DFT results

formula  space group  system  observed  theory  result
ZrSnS3Se  P3m1  -  -  r2SCAN meta-GGA  calculated E_g^dir 1.516 eV
fluorite-type PtAl2  Fm-3m  -  formation enthalpy -252 kJ/mol, or -0.8706 eV/atom (quoted from the de Boer and Pretorius compilations)  GGA-PBEsol  formation enthalpy -0.88 eV per atom
Li2NaAs  Fm-3m  -  -  PW91  volume 16.7 Å3/atom
InBNSb  P3m1  +1.2% biaxial strain in the (0001) plane  -  PET-MAD-S 1.6 (machine-learned potential)  elastic strain energy 3.477 meV per atom; average of the two in-plane principal stresses (tension taken as positive) 2.612 GPa
Li2TaAsO6  R-3  -  -  r2SCANh  calculated E_g^dir 4.414 eV
InBAlN3  P3m1  -  -  GGA-PBEsol  formation enthalpy -0.46 eV per atom
Ga2AlBAs4  P3m1  -  -  GGA-PBEsol  formation enthalpy -0.10 eV per atom
4H-ZnSe  P63mc  +3.6% biaxial strain in the (0001) plane, other dimensions held  unstrained ZnSe (F-43m): band gap 2.58 eV (298 K)  GGA-PBEsol  calculated E_g^dir 0.915 eV
Y2Sc2InN5  R3m  ε_biax = -4.5% in the (11-20) plane, all other strains zero  -  AM05  hole effective mass (harmonic mean over directions) 0.407 mₑ; elastic strain energy 80.24 meV per atom; average of the two in-plane principal stresses (tension taken as positive) -24.86 GPa
simple cubic Bi  Pm-3m  -  Bi (R-3m): bulk modulus 33 GPa (298 K)  PBEsol+D3(BJ)  bulk modulus B_0 60 GPa
Mo3Cr3Si2  R32  -  -  GGA-PBEsol  formation enthalpy -0.33 eV per atom
CdCoO3  P4/mmm  P4/mmm starting geometry  -  GGA-PBE  magnetization M 0.47 μ_B/atom